Calculated properties

Sb2SSeI2 in Pm
functional: rVV10
lattice parameter a: 6.451 angstrom
unit-cell parameter b: 4.179 angstrom
c: 7.608 angstrom
mass per unit volume: 4.929 g/cm3
average nearest-neighbor distance: 2.829 angstrom
angle between the a and c axes of the conventional cell: 92.33 deg

Hf-Ir compound Hf₂Ir in I4/mmm
functional: r²SCAN
lattice parameter a: 3.237 angstrom
c: 10.62 angstrom
mass per unit volume: 16.40 g/cm3
average nearest-neighbor distance: 2.826 angstrom
shortest interatomic distance: 2.826 angstrom

A15 V₃Sb, substitutional Sn impurity at the Sb site, sublattice concentration 1/8
functional: r²SCAN
lattice parameter a: 4.909 angstrom
average distance from the dopant site to its 12 nearest neighbors: 2.756 angstrom
ΔV_atom/V_atom: 0.243 %

Hg2Mo2O7 in P2/c
functional: r²SCAN
lattice parameter a: 6.027 angstrom
unit-cell parameter b: 3.981 angstrom
c: 14.45 angstrom

NbIr in P4/mmm, Zr substituting for Ir, 1 in 16
functional: r²SCAN
lattice parameter a: 2.886 angstrom
c: 3.878 angstrom
average distance from the dopant site to its 12 nearest neighbors: 2.944 angstrom
ΔV_atom/V_atom: 2.011 %

Zr-Rh compound ZrRh in Cmcm
functional: r²SCAN
lattice parameter a: 3.371 angstrom
unit-cell parameter b: 19.72 angstrom
c: 4.349 angstrom
mass per unit volume: 8.922 g/cm3
average nearest-neighbor distance: 2.707 angstrom
mean separation ⟨d⟩ between rhodium and its 11 closest neighbors: 2.937 angstrom

Mn-Co-Pt-Ni compound MnCo₃PtNi₃ in Pmm2, substitutional Pd impurity at the Pt site, sublattice concentration 1/4
functional: GGA-PBEsol
lattice parameter a: 3.518 angstrom
unit-cell parameter b: 3.573 angstrom
c: 7.143 angstrom
average distance from the dopant site to its 12 nearest neighbors: 2.533 angstrom
ΔV_atom/V_atom: -0.169 %

In₅GaP₂Sb₄ in P1
functional: r²SCAN
lattice parameter a: 4.429 angstrom
unit-cell parameter b: 7.686 angstrom
c: 11.74 angstrom

Sc₂GeSe₄ in I4₁/amd, substitutional Pb impurity at the Ge site, sublattice concentration 1/4
functional: r²SCAN
lattice parameter a: 8.054 angstrom
c: 11.42 angstrom
average distance from the dopant site to its 4 nearest neighbors: 2.823 angstrom
ΔV_atom/V_atom: 2.521 %

delafossite AgAlO2 in R-3m, As substituting for Ag, 1 in 7
functional: r²SCAN
lattice parameter a: 2.873 angstrom
c: 18.48 angstrom
average distance from the dopant site to its 2 nearest neighbors: 2.102 angstrom
ΔV_atom/V_atom: 0.044 %

scandium gold oxide (ScAu₃O₆) in P1̄, substitutional Pt impurity at the Au site (site 1 of 3), sublattice concentration 1/9
functional: r²SCAN
lattice parameter a: 4.374 angstrom
unit-cell parameter b: 5.738 angstrom
c: 5.798 angstrom
average distance from the dopant site to its 4 nearest neighbors: 1.968 angstrom
ΔV_atom/V_atom: 0.028 %

scandium iridium telluride (Sc₆IrTe₂) in P6̄2m
functional: r²SCAN
lattice parameter a: 7.758 angstrom
c: 3.838 angstrom
mass per unit volume: 5.952 g/cm3
average nearest-neighbor distance: 2.859 angstrom
mean separation ⟨d⟩ between tellurium and its 9 closest neighbors: 3.055 angstrom
measured: a = 7.691 Å (polycrystal, 295 K, powder X-ray diffraction)

ordered SnS₁.₂Se₀.₈, substitutional N impurity at the S site (site 2 of 3) in a sheet, sublattice concentration 1/12
functional: r²SCAN
lattice parameter a: 3.730 angstrom
unit-cell parameter b: 32.13 angstrom
out-of-plane distance between the outermost atoms: 3.376 angstrom
average distance from the dopant site to its 3 nearest neighbors: 2.205 angstrom
per-atom area change ΔA/A0: -0.910 %

La-Pd-Zn compound La₂PdZn in P2₁/m
functional: r²SCAN
lattice parameter a: 6.079 angstrom
unit-cell parameter b: 4.710 angstrom
c: 8.030 angstrom

InGaSe3 in C2/m, Hg substituting for Ga, 1 in 6
functional: r2SCAN+D3(BJ)
lattice parameter a: 13.10 angstrom
unit-cell parameter b: 3.883 angstrom
c: 10.44 angstrom
average distance from the dopant site to its 4 nearest neighbors: 2.701 angstrom
ΔV_atom/V_atom: -0.107 %

Hf2Ge in I4/mcm, Au substituting for Hf, 1 in 16
functional: r²SCAN
lattice parameter a: 6.574 angstrom
c: 5.313 angstrom
average distance from the dopant site to its 15 nearest neighbors: 3.226 angstrom
ΔV_atom/V_atom: -0.296 %

Ti3As in I-4, V substituting for Ti (next to 2 As and 10 Ti), 1 in 24
functional: r²SCAN
lattice parameter a: 10.13 angstrom
c: 5.064 angstrom
average distance from the dopant site to its 12 nearest neighbors: 2.906 angstrom
ΔV_atom/V_atom: -0.726 %

scandium silicide (Sc₄Si₃) in I4̄3d, substitutional C impurity at the Si site, sublattice concentration 1/12
functional: r²SCAN
lattice parameter a: 8.122 angstrom
average distance from the dopant site to its 8 nearest neighbors: 2.673 angstrom
ΔV_atom/V_atom: -2.418 %

zirconium sulfide (ZrS₃) in P2₁/m, substitutional La impurity at the Zr site, sublattice concentration 1/8
functional: r2SCAN+D3(BJ)
lattice parameter a: 5.167 angstrom
unit-cell parameter b: 3.700 angstrom
c: 9.123 angstrom
average distance from the dopant site to its 8 nearest neighbors: 2.905 angstrom
ΔV_atom/V_atom: 3.916 %

rhombohedral double perovskite Ba₂BiTaO₆, substitutional Pd impurity at the Bi site, sublattice concentration 1/4
functional: r²SCAN
lattice parameter a: 6.015 angstrom
c: 14.63 angstrom
average distance from the dopant site to its 6 nearest neighbors: 2.252 angstrom
ΔV_atom/V_atom: -3.133 %

Fe-Pd-Ni compound Fe₂PdNi₅ in Pbam
functional: r²SCAN
lattice parameter a: 5.077 angstrom
unit-cell parameter b: 10.13 angstrom
c: 3.569 angstrom
mass per unit volume: 9.257 g/cm3
average nearest-neighbor distance: 2.465 angstrom
mean separation ⟨d⟩ between palladium and its 12 closest neighbors: 2.567 angstrom

In-Sn compound InSn in P6̄m2
functional: r²SCAN
remark: doubtful: the k-mesh, or the interpolation on it, may be too coarse
lattice parameter a: 3.262 angstrom
c: 5.797 angstrom

Rb₄CuSi₂O₇ in P1̄
functional: r²SCAN
lattice parameter a: 6.278 angstrom
unit-cell parameter b: 7.135 angstrom
c: 7.163 angstrom

B2 PdAl in Pm3̄m, substitutional Sb impurity at the Pd site, sublattice concentration 1/16
functional: r²SCAN
lattice parameter a: 3.079 angstrom
average distance from the dopant site to its 8 nearest neighbors: 2.822 angstrom
ΔV_atom/V_atom: 2.708 %